First-principles data

Pa2Pt2In in No. 127 by r²SCAN -> volumetric mass density 14.44 g/cc, signed distance to the hull of all other phases (positive above) -90 meV per atom, cohesion energy 6.26 eV per atom, density of states at the Fermi level 0.59 per eV per atom
TlF2 in No. 14 by HSE06 -> calculated minimum vertical gap between the valence and conduction bands 2.98 eV
MgGa2SiN4 in No. 31 by PBE -> volume per atom 11.3 Å³ per atom
AgCoF5 in No. 15 by r2SCAN+U -> volume per atom 13.6 Å³ per atom [experiment: volume 13.41 Å³/atom (293 K, diffraction)]
NaBiCu2F8 in No. 97 by r²SCAN -> total magnetic moment per atom 0.00 μ_B/atom
PbAlF5 in No. 12 by HSE06 -> calculated bandgap 6.72 eV
ErBi2O4Br in No. 123 by PBE -> volumetric mass density 8.53 g/cc, signed distance to the hull of all other phases (positive above) -45 meV per atom
RbAg5Te3 in No. 123 by r2SCAN+rVV10 -> total magnetic moment per atom 0.00 μ_B/atom
LiB3O5 in No. 1 by r²SCAN -> enthalpy of formation -2.51 eV per atom [experiment: Li2B6O10 (Pna21): formation enthalpy -1113.7 kcal/mol (polycrystal, 298 K, solution calorimetry)]
MnS in No. 166 by r2SCAN+rVV10 -> volume per atom 20.9 Å³ per atom [experiment: MnS (F-43m): volume 21.95 Å³/atom (diffraction)]
HBO2 in Pna21 by HSE06 -> calculated minimum vertical gap between the valence and conduction bands 8.94 eV
Li4PtZnGe2 in R3m by r²SCAN -> volumetric mass density 6.47 g/cc, cohesion energy 3.16 eV per atom, density of states at the Fermi level 0.24 per eV per atom
Ba2TiReO6 in No. 166 by r2SCAN+U -> total magnetic moment per atom 0.00 μ_B/atom
CuCo2S3 in No. 9 by r²SCAN -> maximum on-site magnetic moment 1.97 Bohr magnetons, saturation magnetisation μ_0M_s 0.01 T, magnitude of the spin polarisation P at the Fermi energy 10 %, FM stabilisation energy against the most favourable competing order -178 meV per magnetic atom
Na3Mg2PCl4 in No. 166 by derived from G0W0 with the Bethe-Salpeter equation (from r2SCAN) -> calculated absolute deviation of the optical gap from 4.4 eV 0.63 eV
Pb2SeS in R-3m by HSE06 -> calculated minimum vertical gap between the valence and conduction bands 0.76 eV [experiment: PbS0.5Se0.5 (alloy, Fm-3m): band gap 0.33 eV (300 K)]